DFT results

W₂Ru₃Ni intermetallic (Cm, monoclinic) was studied in PET-MAD-S 1.6 (machine-learned potential), where its V/N equals 14 A^3/atom.

Within r2SCAN meta-GGA, La5P4As (Immm) is found to have a V/N of 28 A^3/atom.

niobium diarsenide (NbAs₂) (C2/m, monoclinic) (started as C2/m) was studied in r2SCAN meta-GGA, where its V/N equals 18 A^3/atom. In experiments on it, the volume is 18.01 Å³/atom (295 K, diffraction).

Ba3SrNi4O8 (Imm2) (-1% uniaxial strain along [001]) was studied in PET-OMat-S (machine-learned potential), where its V/N equals 16 A^3/atom.